DFT results

When La₅Al (space group Cmmm, no. 65) is calculated with DFT (r2SCAN), the formation energy from the elements is -0.12 eV per atom.

We ran hybrid DFT (HSE06) on thortveitite (scandium disilicate) (biaxially strained by -2.4% in the (001) plane) and found that its theoretical smallest direct gap is 6.644 eV.

We ran LAK on Y₂CdCu₃ (space group P4mm, no. 99) and found that its density of electronic states g(E) within roughly 0.2 eV on either side of the Fermi level is 0.258 states/eV per atom.

We ran MACE-MPA-0 (machine-learned potential) on ordered Sr₀.₅Ca₀.₅AgGa (space group P3̄m1, no. 164) and found that its lowest Γ-point phonon frequency excluding acoustic modes (imaginary reported as negative) is 51.08 cm⁻¹.

When elpasolite cesium silver indium chloride is calculated with DFT-PBEsol, the birefringence (n_e − n_o) is 0.000.

We ran optB88-vdW on CdLa₃O (space group Pm3̄m, no. 221) (remark: without LO-TO splitting) and found that its highest phonon wavenumber at q = 0 (without LO–TO splitting) is 344 cm⁻¹.

We ran PET-MAD-S 1.6 (machine-learned potential) on Zn3Hg2Te5 (space group R3m) and found that its isotropic shear modulus μ (Hill approximation) is 18.54 GPa, its Hill Young's modulus E_H is 48.68 GPa, its elastic stiffness coefficient c11 is 69.76 GPa, its elastic stiffness coefficient c12 is 29.24 GPa, its elastic stiffness coefficient c13 is 27.32 GPa and its elastic stiffness coefficient c33 is 84.00 GPa.

We ran evGW0@r2SCAN on montroydite (mercury(II) oxide) (space group Pnma, no. 62) (+2% biaxial (001) strain at constant perpendicular cell length) and found that its theoretical bandgap energy is 2.89 eV. Experiment gives unstrained HgO (Pnma) a band gap of 2.21 eV (300 K).

When gold(III) phosphate (space group I4̄, no. 82) is calculated with hybrid DFT (HSE06), the theoretical bandgap energy is 3.31 eV.

We ran hybrid DFT (HSE06) on RbAgH₂Cl₄ (space group I222, no. 23) and found that its theoretical smallest direct gap is 5.050 eV.

When TiMg (space group P4/nmm) is calculated with EAM (force field), the volume per atom is 20.1 Å³ per atom.

When KLiGeF₆ (space group P312, no. 149) is calculated with RS-DDH, the theoretical bandgap energy is 12.60 eV.

When Ti3Ru (space group Immm) is calculated with DFT-PBEsol, the density of electronic states g(E) within roughly 0.2 eV on either side of the Fermi level is 1.095 states/eV per atom and the average electron speed at the Fermi level is 2.766 10⁵ m/s.

When RbRhSe2 (space group R3m) is calculated with DFT-PBEsol, the volume per atom is 23.5 Å³ per atom.

We ran hybrid DFT (HSE06) on BaMn₂Pb₂ (space group Fmmm, no. 69) and found that its theoretical bandgap energy is 0.00 eV.

When V₅Al (space group Cmmm, no. 65) (P = 5 GPa) is calculated with DFT-PBEsol (remark: without LO-TO splitting), the highest phonon wavenumber at q = 0 (without LO–TO splitting) is 406 cm⁻¹.

When La₂AgCd₃ (space group P6̄m2, no. 187) (P = 1.5 GPa) is calculated with DFT (LDA), the theoretical bandgap energy is 0.00 eV.

We ran r2SCAN+D3(BJ) on ordered Cd₀.₁₂₅Hg₀.₅Zn₀.₃₇₅Te (space group R3m, no. 160) (remark: doubtful: it includes the strain energy of another functional's geometry) and found that its formation energy from the elements is -0.33 eV per atom.

We ran PBEsol0 on ordered GaP₀.₈Sb₀.₂ (space group I4̄, no. 82) (constrained to the In₅P₄Sb lattice) and found that its theoretical bandgap energy is 0.80 eV.

When PdB₂O₄ (space group C2/c, no. 15) is calculated with DFT-PBEsol, the volume per atom is 8.7 Å³ per atom. When PdB2O4 (I-42d) is measured, the volume is 9.24 Å³/atom (diffraction).

When MgOBr (space group C2/m, no. 12) is calculated with mBEEF (remark: doubtful: it includes the strain energy of another functional's geometry), the formation energy from the elements is -1.71 eV per atom.

We ran PET-MAD-S 1.6 (machine-learned potential) on AgGa₃As₂S₂ (space group P4̄m2, no. 115) (constrained to the AgGa₃As₂Se₂ lattice) and found that its lowest Γ-point phonon frequency excluding acoustic modes (imaginary reported as negative) is 42.42 cm⁻¹.

When AgMgAsS4 (space group I-4) is calculated with hybrid DFT (HSE06), the theoretical smallest direct gap is 3.031 eV.

We ran r2SCAN+D3(BJ) on PoTe3Cl4 (space group Cm) and found that its formation energy from the elements is -0.50 eV per atom.